DFT results

monoclinic Ta2Mo2S7Se (Cm) | r²SCAN+D3(BJ) | a: 25.20 Å | unit cell dimension b: 3.272 Å | length of lattice vector c: 5.676 Å | ρ: 6.239 g/cm3 | average nearest-neighbor distance: 2.431 Å | conventional unit-cell parameter β: 102.9 degrees
monoclinic CaMnF5 (C2/c) | r²SCAN+rVV10 (remark: not the ground state) | largest local spin magnetic moment μ_spin: 3.408 μB
C54 RuAl2, indium atom occupying an aluminum lattice site (In_Al), substituted fraction x = 1/32 | HSE | calculated maximum bandgap in the neighbourhood of the Fermi energy: 0.563 eV | calculated HOMO-LUMO energy gap ΔE_HL: 0.563 eV [experiment: undoped RuAl2 (Fddd): band gap 0.3 eV (polycrystal, 95% dense, Arrhenius fit of resistivity above 500 K)]
L10 AuCu (P4/mmm), germanium atom occupying a gold lattice site (Ge_Au), 25% Ge substitution | r²SCAN+SOC | near-Fermi-level density of states (DOS, window half-width ≈ 0.4 eV): 0.301 states/eV per atom
trigonal HfTi3Bi2P2(11-20) (P3m1), d_slab = 7.3 Å | r²SCAN | work function Φ: 4.25 eV
zinc-blende ZnS, cobalt atom occupying a zinc lattice site (Co_Zn), 6.25% Co substitution | HSE | calculated maximum bandgap in the neighbourhood of the Fermi energy: 3.253 eV | calculated HOMO-LUMO energy gap ΔE_HL: 3.253 eV | net spin magnetization integrated over the cell: 3 μB | largest local spin magnetic moment μ_spin: 2.590 μB [experiment: undoped ZnS (cubic, F-43m): band gap 3.67 eV (298 K)]
monoclinic RbKSb2S4 (C2), neutral interstitial sulfur (S_i), 32-site supercell | r²SCAN | calculated maximum bandgap in the neighbourhood of the Fermi energy: 1.512 eV | calculated HOMO-LUMO energy gap ΔE_HL: 1.512 eV
AgCd2AlS4 (Ama2) | PBE0 | calculated bandgap: 2.64 eV